First-principles data

compound & symmetry & case & method & result & experimental value \\
\hline
WSSe & P3m1 & +1.5% (0001) biaxial strain & N12-SX & theoretical smallest direct gap 0.914 eV & WSSe (alloy, P63/mmc): optical gap 1.77 eV (1 layer, micro-photoluminescence peak) \\
Sc2O3 & P63/mmc & - & AM05 & theoretical smallest direct gap 3.179 eV & Sc2O3 (Ia-3): band gap 6.0 eV (approximate) \\
Ba2PBr & R-3m & - & PBEsol+D3(BJ) & theoretical smallest direct gap 1.194 eV & - \\
Pd2TeSeO6 & Cm & uniaxial strain ε = +1% along [010] & PBE0 & theoretical smallest direct gap 3.459 eV & - \\
MgCu2SnTe4 & I-42m & - & DFT-r2SCAN & theoretical smallest direct gap 0.379 eV & - \\
In4AlP3As2 & Imm2 & fixed Ga4AlP3As2 cell & DFT (LDA) & theoretical smallest direct gap 0.759 eV & - \\
Sr2FeCuO4 & C2/m & at 4.5 GPa & DFT-HSE06 & theoretical smallest direct gap 2.550 eV; largest local spin magnetic moment μ_spin 2.640 Bohr magnetons & - \\
Sn6H14O5 & C2 & under 3 GPa pressure & optB88-vdW & theoretical smallest direct gap 1.509 eV & - \\
tetrabromosilane (SiBr4) & I-43m & - & M06-2X & theoretical smallest direct gap 8.146 eV; median optical transition energy E_med 13.20 eV & - \\
cinnabar-type mercuric selenide & - & [11-20]–[1-100] shear strain: +2.4% & optB88-vdW & theoretical smallest direct gap 0.787 eV & unstrained HgSe (F-43m): band gap 0.0 eV (zero-gap material) \\
LuSbO4 & P21/c & on the lattice of LuBiO4 & r2SCAN+D3(BJ) & theoretical smallest direct gap 2.614 eV & - \\
Mg3Pb4S3Se4 & R3m & +3.38% shear strain between [11-20] and [0001] & AM05 & theoretical smallest direct gap 0.955 eV & - \\
InSbCl6 & C2/m & - & TASK & theoretical smallest direct gap 2.796 eV & - \\
C3H6CrN2O6 & P21/m & at 0.5 GPa & rVV10 & theoretical smallest direct gap 1.283 eV & - \\
CTe2 & Pbcn & - & DFT-r2SCAN & theoretical smallest direct gap 1.192 eV & - \\
SrN6 & P2_1/m & uniaxial strain ε = +1.5% along [100] & OFR2 & theoretical smallest direct gap 3.882 eV & - \\
KBrCl6 & C2/m & - & DFT-HSE06 & theoretical smallest direct gap 3.142 eV & - \\
RbCN & R3m & - & DFT-HSE06 & theoretical smallest direct gap 7.274 eV; hole eff. mass (directional harmonic avg.) 2.682 m_e & - \\
C8H10 & Pbca & -1.5% (100) biaxial strain & HSEsol & theoretical smallest direct gap 7.018 eV & - \\
K6GaBAs4 & C2 & - & DFT-HSE06 & theoretical smallest direct gap 2.050 eV; hole eff. mass (directional harmonic avg.) 1.306 m_e & - \\
RbNa2Tl3I6 & C2/m & - & MS2 & theoretical smallest direct gap 3.120 eV & - \\
cytosine monohydrate (C4H7N3O2) & - & - & HSE06+D3 & theoretical smallest direct gap 4.719 eV; hole eff. mass (directional harmonic avg.) 4.543 m_e & - \\
InAlN2 & Pca21 & - & DFT (LDA) & theoretical smallest direct gap 1.572 eV & Al0.5In0.5N (alloy, wurtzite, P63mc): optical gap 2.56 eV (film, sputtered on sapphire, degenerate n-type 10^20-10^21 cm-3, Burstein-Moss shifted) \\
Al2Ga3N3As2 & C2 & +3% biaxial strain in the (001) plane, other dimensions held & HSE12 & theoretical smallest direct gap 1.986 eV & - \\